First-principles data

crystal	space group	method	average volume per atom [A^3/atom]	expt.
Ba2GdInTe5	Cmc21	revPBE+D3	35.0	volume 35.32 Å³/atom (153 K, diffraction)
chalcopyrite GaAgSe<sub>2</sub>	-	PBE+D3	24.7	volume 24.26 Å³/atom (diffraction)
Bi<sub>3</sub>TeO<sub>9</sub>B	P6<sub>3</sub>	revPBE	15.2	volume 13.97 Å³/atom (293 K, diffraction)
pyrite-type OsS<sub>2</sub>	Pa-3	r²SCAN0	14.6	volume 14.79 Å³/atom (diffraction)
Zr<sub>2</sub>La<sub>2</sub>O<sub>7</sub>	Fd-3m	LAK	14.8	volume 14.35 Å³/atom (diffraction)
wurtzite CuH	-	r²SCAN	7.9	volume 8.36 Å³/atom (diffraction)
Fe<sub>2</sub>Ge<sub>3</sub>	P-4c2	GGA-PBEsol	13.2	-
Al<sub>2</sub>SiO<sub>6</sub>H<sub>2</sub>	Pnma	B3LYP	8.3	-
scheelite-type KIO<sub>4</sub>	-	r²SCAN+rVV10	16.6	volume 17.49 Å³/atom (diffraction)
Bi<sub>2</sub>O<sub>2</sub>Se	I4/mmm	r²SCAN	18.6	volume 18.49 Å³/atom (diffraction)
gamma-CuI	F-43m	HSE	28.3	volume 29.08 Å³/atom (diffraction)
K<sub>2</sub>SiO<sub>3</sub>	P2<sub>1</sub>/c	PET-OMat (a learned potential that was trained on PBE), at its own relaxed structure and not DFT's	17.8	volume 16.80 Å³/atom (diffraction)